CsGeF₅ [P6₃/m, #176] by PBE -> volume 21.6 Å^3/atom
LiAg3HfS4 [P-43m] by HSE06 -> volume 24.6 Å^3/atom
SiP₂O₇ [P6₃/m, #176] by PBE -> volume 12.1 Å^3/atom; vs measured: SiP2O7 (P21/c): volume = 10.88 Å³/atom (diffraction)
CoCrO(AsO₄) [C2/c, #15] by r2SCAN+U -> volume 11.6 Å^3/atom
Mg₂Ni₂H [P4/mmm, #123] by PBE -> volume 11.9 Å^3/atom
PdIF [Pc, #7] by r2SCAN+rVV10 -> volume 20.5 Å^3/atom
tetragonal Na3SbS4 [P-421c] by PBE -> volume 24.1 Å^3/atom; vs measured: volume = 23.39 Å³/atom (diffraction)
SrYSi₄ [I-4m2, #119] by r2SCAN -> volume 21.0 Å^3/atom
Rb₃InHfO₅ [C2/m, #12] by r2SCAN -> volume 16.3 Å^3/atom
cubic perovskite CsMnCl₃ by PBE -> volume 27.0 Å^3/atom; vs measured: CsMnCl3 (R3m): volume = 28.11 Å³/atom (diffraction)
TlHgCl3 [Pnma] by r2SCANh -> volume 28.6 Å^3/atom
RbN₃ [R-3m, #166] by r2SCAN+rVV10 -> volume 22.9 Å^3/atom
Na3NiO3 [C2/m] by r2SCAN -> volume 13.2 Å^3/atom
LaTaO4 [C2/c] by HSE06 -> volume 13.8 Å^3/atom; vs measured: LaTaO4 (Cmc21): volume = 13.72 Å³/atom (diffraction)
Fe₅TiS₈ [R-3m, #166] by r2SCAN -> volume 17.6 Å^3/atom
Cu₂NiO₄ [P-1, #2] by r2SCAN+U -> volume 10.2 Å^3/atom